Simulation summary

crystal & space group & system & theory & V/N [Å³/atom] & experimental value \\
\hline
rhombohedral BaAl$_{2}$ZrO$_{6}$ & R32, No. 155 & - & SevenNet-l3i5 (machine-learned potential) & 11.1 & - \\
rhombohedral Al$_{2}$PAs & R3m, No. 160 & -0.5% [0001] uniaxial strain & DFT-PBEsol & 21.6 & - \\
tetragonal VNbCN & P4/mmm, No. 123 & - & PET-OMAD-S (machine-learned potential) & 9.8 & - \\
diopside (calcium magnesium disilicate) & - & - & rigid-ion Morse (force field) & 11.3 & volume 10.98 Å³/atom (diffraction) \\